Computed values

DFT-r2SCAN run on Ba₂CsF₉Li₂Mg (P6₃/mmc) finished: calculated Eg = 7.57 eV
DFT-r2SCAN run on GaNiZr₄ (I422) finished: net magnetization = 0.00 μ_B/atom
DFT-r2SCAN run on Ni₅Zr (P6/mmm) finished: calculated Eg = 0.00 eV; vs experiment: Ni5Zr (AuBe5 type, F-43m): band gap 0 eV (a metal, no gap)
DFT-r2SCAN run on FeHfSi (Pnma) finished: density ρ = 9.75 g/cm³, E_hull (compound itself excluded from the hull) = -61 meV per atom, cohesion energy = 5.92 eV/atom, density of states at the Fermi energy = 0.20 per eV per atom
DFT-HSE06 run on cubic Cl₆Cs₂CuSb finished: net magnetization = 0.00 μ_B/atom
r2SCAN+rVV10 run on K₂Mg₂O₉W₂ (P321) finished: calculated Eg (direct) = 4.18 eV
DFT-r2SCAN run on LiHS (P213) finished: formation energy = -0.77 eV/atom; vs experiment: LiHS (phase not stated): formation enthalpy -60.1 kcal/mol (298 K)
DFT-r2SCAN run on Ag₂GdPd₅ (Immm) finished: formation energy = -0.41 eV/atom
DFT-PBE run on LiNbO3-type magnesium metastannate finished: formation energy = -2.05 eV/atom
DFT-HSE06 run on beryllium oxide (Fm3̄m) finished: mean atomic volume = 5.9 Å3/atom; vs experiment: BeO (P63mc): volume 6.90 Å³/atom (diffraction)
DFT-PBE run on AlB2-type manganese diboride (P6/mmm) finished: formation energy = -0.30 eV/atom; vs experiment: formation enthalpy -63.3 kJ/mol, or -0.2187 eV/atom (298 K, solution calorimetry)
r2SCAN+rVV10 run on CdZn2P2 (P-3m1) finished: mean atomic volume = 17.9 Å3/atom
DFT-r2SCAN run on ZnMn3CrS5 (C2) finished: mean atomic volume = 20.8 Å3/atom
DFT-r2SCAN run on F₆FeHf (P1̄) finished: maximum magnetic moment on an individual atom = 3.45 μ_B, saturation magnetisation μ_0M_s = 0.00 T, FM stabilisation energy against the most favourable competing order = -1 meV per magnetic atom
DFT-r2SCAN run on Ru₃Si₂U (P6/mmm) finished: net magnetization = 0.32 μ_B/atom
DFT-r2SCAN run on Fe₉Si₄Ti₃ (Cmmm) finished: formation energy = -0.41 eV/atom
DFT-HSE06 run on silver bismuth selenide (P6₃mc) finished: calculated Eg = 0.82 eV; vs experiment: AgBiSe2 (P-3m1): band gap 0.6 eV (at an unstated temperature)
DFT-r2SCAN run on MnFeF6 (P-1) finished: density ρ = 3.79 g/cm³, E_hull (compound itself excluded from the hull) = 23 meV per atom, cohesion energy = 4.35 eV/atom
DFT-PBE run on TmCuSi (P63/mmc) finished: mean atomic volume = 18.0 Å3/atom; vs experiment: volume 17.69 Å³/atom (diffraction)
DFT-PBE run on CsPt2S3 (R-3m) finished: calculated Eg (direct) = 1.30 eV
DFT-r2SCAN run on Cu₃PaTe₄ (P4̄3m) finished: mean atomic volume = 29.1 Å3/atom
DFT-r2SCAN run on C₂VW (P6̄m2) finished: mean atomic volume = 9.7 Å3/atom
DFT-r2SCAN run on U3Si2 (P4/mbm) finished: density ρ = 11.69 g/cm³, cohesion energy = 5.42 eV/atom, density of states at the Fermi energy = 1.189 per eV per atom; vs experiment: density 12.2 g/cm³ (tetragonal, theoretical density)
r2SCAN+rVV10 run on CSeY₂ (R3̄m) finished: density ρ = 5.57 g/cm³, cohesion energy = 6.21 eV/atom, density of states at the Fermi energy = 0.01 per eV per atom
PBEsol, harmonic run on RbPdSn3 (P63/mmc) finished: lowest Γ-point optical phonon frequency (PBEsol, negative if imaginary) = 39 cm^-1, ω_max(Γ) (PBEsol, no NAC) = 168 cm^-1, lowest phonon frequency at cell-doubling q-points (PBEsol, negative if imaginary) = -26 cm^-1, most negative phonon frequency (PBEsol, 0 if no imaginary modes) = -26 cm^-1, ω_max (PBEsol phonons) = 171 cm^-1
r2SCAN+D4 run on BrI₃Ti (Pc) finished: mean atomic volume = 37.1 Å3/atom
r2SCAN+U run on Al₂Na₂O₇Ti₂ (P1) finished: density ρ = 3.40 g/cm³, E_hull (compound itself excluded from the hull) = 56 meV per atom
DFT-r2SCAN run on Co₂KO₄ (C2/m) finished: density ρ = 4.34 g/cm³, cohesion energy = 4.53 eV/atom, density of states at the Fermi energy = 0.26 per eV per atom
DFT-PBE run on Mn₂NiPd (I4/mmm) finished: net magnetization = 0.00 μ_B/atom
DFT-r2SCAN run on CrMn₂O₄ (Fd3̄m) finished: mean atomic volume = 11.0 Å3/atom
DFT-PBE run on La₃Mg (Pm3̄m) finished: bulk modulus = 31 GPa
HSEsol run on Cl₃Cs₅Pt (P6̄2m) finished: net magnetization = 0.00 μ_B/atom